- LaYLiAl (space group #99): SCAN (remark: doubtful: it includes the strain energy of another functional's geometry) formation energy -0.2 eV/atom
- W₂TiMoTe₈ (space group #156), -1.6% [1-100] uniaxial strain: r2SCAN+rVV10 mean transverse strain 0.397 %
- ZrSnSe₂S₂ (space group #81), pressurized to 6 GPa: DFT (PBEsol) volume 23 Å³/atom
- SnZn₄Se₅ (space group #119): MS2 electron effective mass 0.47 m_e
- vanadium tribromide, two-dimensional crystal: r2SCAN meta-GGA mean distance to the nearest neighbour 2.535 Å, height between the outermost atoms 2.918 Å, lattice constant a 6.558 Å, mean distance from the Br site to its 2 nearest neighbours 2.535 Å
- C₁₈H₁₂AgS₁₂ (space group #2): optB86b-vdW (remark: doubtful: it includes the strain energy of another functional's geometry) formation energy 0.1 eV/atom
- L10 iron platinum (space group #123), +4.5% shear, axes [110] and [001]: revTPSS magnetic moment 1.6 μB/atom [lab value: unstrained FePt (P4/mmm): net moment 1.7 μB/atom]
- Mg₅Y (space group #65): DFT (PBEsol) formation energy 0.0 eV/atom
- Ca₂Pd₃As (space group #166): TM (remark: doubtful: it includes the strain energy of another functional's geometry) formation energy -0.7 eV/atom
- ordered BeSn₀.₅Ge₀.₅Sb₂ (space group #82): r2SCAN meta-GGA formation energy 0.0 eV/atom
- Zr2Te (space group Cmcm), +3% biaxial strain in the (010) plane, other dimensions held: DFT (PBEsol) density of states within about 0.2 eV of the Fermi level 0.782 states/eV per atom, energy relative to the unstrained cell 27.92 meV/atom, mean in-plane stress, positive in tension 6.439 GPa
- SrPb₂Te₂Se (space group #71): PET-OMat-S (machine-learned potential) volume 34 Å³/atom
- Sr₂ScNbO₆ (space group #87): HSE06 hybrid DFT computed band gap 4.5 eV
- CdMnSe2 (space group Cm), +1.6% biaxial strain in the (001) plane: DFT (PBEsol) largest spin moment on one atom 4.167 μB, energy relative to the unstrained cell 3.168 meV/atom, mean in-plane stress, positive in tension 1.264 GPa
- PtNi₂CuRu₄ (space group #99): DFT (PBEsol) density of states within about 0.2 eV of the Fermi level 1.244 states/eV per atom, shear modulus (Hill average) 123.2 GPa, Young's modulus (Hill average) 322.4 GPa, elastic constant C11 427.7 GPa, elastic constant C12 210.0 GPa, elastic constant C13 231.5 GPa
- CaInBr₃ (space group #62): r2SCAN+rVV10 hole mass (harmonic mean over directions) 1.143 m_e
- InB3N2P2 (space group Pmm2), +1.5% biaxial strain in the (010) plane: mBJ median energy of the optical transitions 2.672 eV
- cubic barium metatitanate, pressurized to 8 GPa: GW (G0W0@PBEsol) computed smallest direct gap 3.337 eV [lab value: BaTiO3 (Pm-3m) at ambient pressure: band gap 3.41 eV (thermal gap from high-temperature equilibrium conductivity (above 600 C), conductivity minimum vs PO2)]
- KPH (space group P1): HSE06 hybrid DFT elastic Debye temperature 207.1 K
- Ag2VPO6 (space group C2/m): GLLB-SC computed band gap 3.4 eV
- MgTa₃Fe₈ (space group #160): r2SCAN meta-GGA lattice constant a 4.838 Å, lattice constant c 23.74 Å, density 10.49 g/cm³, mean distance to the nearest neighbour 2.552 Å
- TiBi₂Sb (space group #36): SCAN density of states within about 0.2 eV of the Fermi level 0.514 states/eV per atom
- CoRh₄ (space group #87), cell parameters taken from IrRh₄: optB88-vdW density of states within about 0.2 eV of the Fermi level 1.503 states/eV per atom, spin polarisation near the Fermi level -3.50 %, largest spin moment on one atom 1.642 μB
- Co₂Ag₃Ru₃ (space group #38): SCAN+rVV10 density of states within about 0.2 eV of the Fermi level 0.906 states/eV per atom, spin polarisation near the Fermi level 5.47 %, largest spin moment on one atom 1.762 μB
- Y2Co2CAl2 (space group C2/m): PET-OMat-S (machine-learned potential) lowest optical phonon at the zone centre (negative if imaginary) 116.2 cm⁻¹
- LaBiO₃ (space group #164), cell parameters taken from YBiO₃: DFT (PBEsol) hole mass (harmonic mean over directions) 2.559 m_e
- cadmium(II) selenide (space group #194): PET-OMat-S (machine-learned potential) bulk modulus 60 GPa [lab value: CdSe (P63mc): bulk modulus 53.2 GPa (ultrasonics)]
- TiTa₂Ge₆ (space group #21), +0.8% [001] uniaxial strain: r2SCAN meta-GGA (remark: doubtful) energy relative to the unstrained cell 0.931 meV/atom
- Cs₂PdS₂ (space group #71), cell parameters taken from Cs₂PdSe₂: r2SCAN meta-GGA (remark: doubtful) hole mass (harmonic mean over directions) 1.595 m_e
- ordered Ga₀.₄Sc₀.₆N (space group #12), ε_biax = +1% in the (010) plane: r2SCAN meta-GGA lattice constant a 9.833 Å, lattice constant b 4.429 Å, lattice constant c 6.905 Å, density 5.256 g/cm³, mean distance to the nearest neighbour 2.140 Å, shortest distance from Sc to its first shell of neighbours 2.186 Å
- Ru5Pt4 (space group I4/mmm), +3% uniaxial strain along [110]: SevenNet-l3i5 (machine-learned potential) volume 15 Å³/atom
- ordered Si₀.₅Sn₀.₅ (space group #82), ε_biax = +1.6% in the (001) plane: GFN1-xTB (tight binding) volume 27 Å³/atom